DFT-LDA predicts that Rb2PdSSe in Imm2 has a mean atomic volume of 25.9 Å³ per atom.
When unstrained Pb3O4 (P42/mbc) is measured, the volume is 18.20 Å³/atom (293 K, diffraction). r2SCAN meta-GGA predicts that Pb3O4 in Pbam (+3% uniaxial strain along [010]) has a mean atomic volume of 17.4 Å³ per atom.
r2SCAN meta-GGA gives Ta4WV in P4/mmm a mean atomic volume of 16.9 Å³ per atom.
Experimentally, unstrained TaPt2 (Cmcm) has a volume of 15.90 Å³/atom (diffraction). optB88-vdW gives intermetallic TaPt2 in Cmcm (ε_[100] = -0.75%, uniaxial) a mean atomic volume of 16.4 Å³ per atom.
rev-vdW-DF2 predicts that PdAgO2 in Pmmm has a mean atomic volume of 13.7 Å³ per atom.
DFT (PBEsol) gives the barium magnesium arsenide Ba3Mg2As4 in C2/m a mean atomic volume of 28.7 Å³ per atom.
DFT (PBEsol) predicts that Sn4GeSi3 in Cm has a mean atomic volume of 27.3 Å³ per atom.
r2SCAN meta-GGA predicts that Ag2GeS2Te in Cmc2_1 has a mean atomic volume of 25.2 Å³ per atom.